Compound & Symmetry & System & experiment & Method & Remark & Computed band gap [eV] \\
\hline
Al$_{2}$GeO$_{5}$ & Cmcm & (001) facet, slab thickness = 4.7 Å & - & vdW-DF3-opt2 & - & 2.3 \\
FeMnB$_{2}$ & Amm2 & (010) facet, slab thickness = 8.7 Å & - & HSE06 hybrid DFT & - & 0.0 \\
SnSeTe & Pnma & (010) surface, 8.0 Å film & - & HSE06 hybrid DFT & - & 0.8 \\
Pd$_{3}$AgPt$_{8}$Ge$_{4}$ & Cm & - & - & HSE06 hybrid DFT & - & 0.0 \\
Zn$_{2}$AgPd & Fm$\bar{3}$m & (110) facet, slab thickness = 10.8 Å & - & r2SCAN meta-GGA & - & 0.0 \\
Sn$_{2}$Pb$_{3}$Se$_{2}$Te$_{3}$ & C2/m & (100) facet, slab thickness = 12.7 Å & - & HSE12 & - & 0.8 \\
HfZr3V4C6N2 & Pm & - & - & r2SCAN+SOC & - & 0.0 \\
Sn$_{2}$Pb$_{3}$SSe$_{4}$ & I4/mmm & (100) facet, slab thickness = 4.2 Å & - & HSE06 hybrid DFT & - & 1.9 \\
MnHf$_{5}$Sb$_{2}$ & I4/mcm & (101) facet, slab thickness = 4.9 Å & - & r2SCAN meta-GGA & - & 0.0 \\
IrV$_{2}$WO$_{8}$ & Imm2 & - & - & HSE06 hybrid DFT & doubtful & 0.8 \\
In$_{4}$AuIrCaSr & P1 & - & - & HISS & - & 0.0 \\
ordered Cs$_{0.5}$Rb$_{0.5}$CdP & P$\bar{3}$m1 & (11$\bar{2}$0) facet, slab thickness = 11.0 Å & - & HSE06 hybrid DFT & - & 1.4 \\
TiBa$_{2}$Se$_{4}$ & I4/mmm & (100) facet, slab thickness = 9.8 Å & - & optB88-vdW & - & 0.3 \\
In$_{3}$Hf$_{5}$ & - & (110)-oriented film, ~11 Å slab cut parallel to the {100} planes of the cubic parent structure & - & HSE06 hybrid DFT & - & 0.0 \\
Rh$_{5}$Nb & - & (100)-oriented film, approximately 8 Å thick, with Hf on the outermost Nb sites & - & HSE06 hybrid DFT & - & 0.0 \\
MgZr2Pt & P4mm & (110) surface, 9.4 Å film & - & HSE06 hybrid DFT & - & 0.0 \\
In$_{3}$Hg$_{2}$Ag$_{3}$Te$_{6}$Se$_{2}$ & P1 & - & - & HISS & - & 1.0 \\
Au$_{2}$Sr$_{2}$Sb & P4/mbm & - & - & SOGGA & - & 0.0 \\
NiPt$_{4}$Fe$_{4}$ & I4/mmm & (100) facet, slab thickness = 8.1 Å & - & DFT-LDA & - & 0.0 \\
AlAg & P2$_{1}$/m & - & - & HSEsol & - & 0.0 \\
gallium-III & I4/mmm & (110) facet, slab thickness = 10.0 Å & bulk Ga (Cmce): band gap 0 eV (a metal, no gap) & r2SCAN meta-GGA & - & 0.0 \\
Ag$_{2}$Cr$_{2}$SbS$_{6}$ & C2/m & (010) facet, slab thickness = 5.4 Å & - & DFT-LDA & doubtful: the gap is so narrow that the bands may be crossed or inverted & 0.1 \\
MgSrBaAs$_{2}$ & Cmc2$_{1}$ & (100) facet, slab thickness = 9.0 Å & - & vdW-DF-cx & - & 0.8 \\
Au$_{2}$MgCa & - & (10$\bar{1}$0)-oriented film, thickness t ≈ 9 Å (ordered-cell indices), Cu substitution at the outermost Au sites & - & HSEsol & - & 0.0 \\